First-principles data

C3H12AlN [R3m], +1.2% biaxial strain in the (11-20) plane by DFT-r2SCAN => electron band mass 1.58 m_e
lanthanum scandium oxide (LaSc$_3$O$_6$) [Imm2, #44] by DFT-PBEsol => electron band mass 1.68 m_e
Mg$_4$Ce$_2$PtCu intermetallic [Amm2, #38], shear strain of +3.38% between the [100] and [010] directions by AM05 => net magnetization 0.20 μ_B/atom
HgLi$_2$S$_3$SeSi [Cm, #8] by BEEF-vdW => electron band mass 0.23 m_e
Ruddlesden-Popper Ba$_2$O$_4$Zr [I4/mmm, #139], +2% [001] uniaxial strain by DFT-r2SCAN => average volume per atom 17.1 Å^3/atom; vs measured: unstrained Ba2O4Zr (I4/mmm): volume 17.16 Å³/atom (diffraction)
copper manganese niobium oxide (CuMn$_2$NbO$_6$) [R3, #146] by DFT-PBEsol => Hill-averaged shear modulus G$_H$ 44.23 GPa, Hill Young's modulus E$_H$ 119.0 GPa, maximum local spin moment 3.855 μB, Poisson's ratio (Voigt–Reuss–Hill average) 0.345, v$_L$ (polycrystal) 5.684 km s⁻¹, S-wave velocity of the polycrystalline material 2.767 km s⁻¹
PdAu$_5$ intermetallic [C2/m, #12], lattice fixed to that of NiAu$_5$ by DFT-r2SCAN => mean nearest-neighbour distance 2.789 angstrom, average of the 12 shortest interatomic distances from the Pd site 2.845 angstrom
Y$_4$PdCu$_2$Zn intermetallic [R$\bar{3}$m, #166] by DFT-HSE06 => formation enthalpy -0.49 eV per atom
Pd$_3$Ir intermetallic [P6$_3$/mmc, #194] by PET-OMat-S (machine-learned potential) => minimum optical phonon frequency ω$_{min}$ at the Γ point (imaginary modes negative) 78.60 1/cm
gold manganese telluride (Au$_4$MnTe$_4$) [I$\bar{4}$2m, #121] by DFT-PBEsol => net magnetization 0.43 μ_B/atom
FeIr$_2$Al$_4$ intermetallic [P4/mmm, #123] by WC (remark: doubtful: it includes the strain energy of another functional's geometry) => formation enthalpy -0.64 eV per atom
C$_4$H$_5$N$_3$O$_5$ [P$\bar{1}$, #2], (001) biaxial strain, ε$_∥$ = +1.5%, ε$_⊥$ = 0 by DSH => calculated E$_g$^dir 5.712 eV
magnesium bromide [Fm$\bar{3}$m, #225] by r2SCAN+D3(BJ) => average volume per atom 25.8 Å^3/atom
Hf$_2$S$_2$Se$_4$V [Cm, #8], +1% isotropic strain within the (001) plane by r2SCAN+D3(BJ) => average volume per atom 22.9 Å^3/atom
Ti2CSn [P63/mmc], on the lattice of Ti2CGe by DFT-PBEsol => near-Fermi-level density of states (DOS, window half-width ≈ 0.2 eV) 0.392 states/eV per atom
C$_4$H$_8$N$_2$Se$_4$ [C2/m, #12] by PBEsol+D3 (remark: doubtful: it includes the strain energy of another functional's geometry) => formation enthalpy 0.07 eV per atom